Computed values

MgYAu2Hg2 (No. 164)
functional: WC
near-Fermi-level density of states (DOS, window half-width ≈ 0.2 eV): 0.462 states/eV per atom

Ag2HgGeTe4 (I-4), +1.5% biaxial strain in the (001) plane, other dimensions held
functional: B1WC
remark: doubtful: the gap is so narrow that the bands may be crossed or inverted
calculated E_gap: 0.13 eV

Ti8Mo2NiPt (No. 139), (100) in-plane biaxial strain of +0.75%
functional: PBEsol
calculated E_gap: 0.00 eV

TaRu5 (No. 65)
functional: r2SCAN
enthalpy of formation: -0.10 eV atom⁻¹

ZnLuGaSe2STe (No. 1)
functional: r2SCAN
min. optical phonon freq. at Γ (imag. as negative): 44.89 cm^-1
average electronic part of the relative permittivity: 6.297
n_avg (long-wavelength limit, mean over directions): 2.509

rock-salt InSe, (001) in-plane biaxial strain of +1.5%
functional: PBEsol
near-Fermi-level density of states (DOS, window half-width ≈ 0.2 eV): 0.479 states/eV per atom
mean Fermi velocity ⟨vF⟩: 8.584 10⁵ m/s

Ba4N2BrI (No. 166)
functional: BEEF-vdW
calculated lowest direct bandgap: 1.247 eV

BaBi5 (No. 12)
functional: PBEsol
cell volume per atom: 33.3 Å³/atom

Ti3AgGa2 (No. 123)
functional: r2SCAN
enthalpy of formation: -0.34 eV atom⁻¹

Cu2ZnSiS3Te (No. 8)
functional: HISS
calculated lowest direct bandgap: 2.463 eV
hole effective mass (harmonic mean over directions): 0.688 m_e

LiGaC (No. 216)
functional: LDA
average electron effective mass: 0.30 m_e

CuSiO3 (Pmma)
functional: TM
remark: not the ground state
highest spin moment of any atom: 0.679 μ_B

Ca3Sc4O9 (No. 146)
functional: PBEsol
remark: without LO-TO splitting
highest-frequency Γ mode without LO–TO splitting: 709 cm^-1

BiSeCl (No. 186)
functional: rev-vdW-DF2
min. optical phonon freq. at Γ (imag. as negative): 20.19 cm^-1
average lattice thermal conductivity at 300 K: 2.668 W m-1 K-1
κL (⊥ c, 300 K): 3.614 W m-1 K-1
lattice contribution to the c-axis thermal conductivity at 300 K: 0.775 W m-1 K-1
directionally averaged lattice thermal conductivity at 300 K without isotope scattering: 2.684 W m-1 K-1

Hg3MgZn3Se7 (No. 1)
functional: r2SCAN
hole effective mass (harmonic mean over directions): 0.206 m_e
frequency of the highest optical mode at Γ in the computed cell: 287.5 cm^-1
mixing energy relative to Hg3Zn4Se7 and Hg3Mg4Se7 in the R3 structure: 2.003 meV/atom

SrO4 (No. 15)
functional: HSE06
VRH shear modulus G: 20.18 GPa
Hill Young's modulus EH: 54.68 GPa
frequency of the highest optical mode at Γ in the computed cell: 1349 cm^-1
Hill-averaged Poisson ratio: 0.355
longitudinal acoustic velocity (polycrystalline average): 4.782 km/s
transverse sound velocity vt of the polycrystalline aggregate: 2.269 km/s

InSiS3 (No. 162), (0001) in-plane biaxial strain of +1%
functional: HSE06+D3
calculated lowest direct bandgap: 2.930 eV
strain energy per atom: 2.093 meV/atom
⟨σ∥⟩ (tension positive): 1.563 GPa

MgZnPb2As4 (No. 82)
functional: MACE-MPA-0 (machine-learned potential)
remark: without LO-TO splitting
highest-frequency Γ mode without LO–TO splitting: 307 cm^-1

ZrVNb2 (No. 44)
functional: r2SCAN+D3(BJ)
remark: doubtful: it includes the strain energy of another functional's geometry
mixing energy relative to VNb and ZrNb in the Fd-3m structure: -4.137 meV/atom

CaRuCdH6 (No. 8), using the BaRuCdH6 cell parameters
functional: MVS
calculated lowest direct bandgap: 1.786 eV

CoPdCu2N (No. 123)
functional: r2SCAN
min. optical phonon freq. at Γ (imag. as negative): 121.0 cm^-1

α-Ta2C (P-3m1)
functional: r2SCAN+SOC
cell volume per atom: 13.8 Å³/atom
experiment: volume 13.77 Å³/atom (293 K, diffraction)

In3AlBi4 (Pm)
functional: PBEsol
near-Fermi-level density of states (DOS, window half-width ≈ 0.2 eV): 0.053 states/eV per atom
VRH shear modulus G: 15.88 GPa
Hill Young's modulus EH: 41.74 GPa
Hill-averaged Poisson ratio: 0.314
longitudinal acoustic velocity (polycrystalline average): 2.914 km/s
transverse sound velocity vt of the polycrystalline aggregate: 1.517 km/s

Au2B (Pnnm), on the lattice of Pt2B
functional: PET-OMAD-S (machine-learned potential)
min. optical phonon freq. at Γ (imag. as negative): -56.80 cm^-1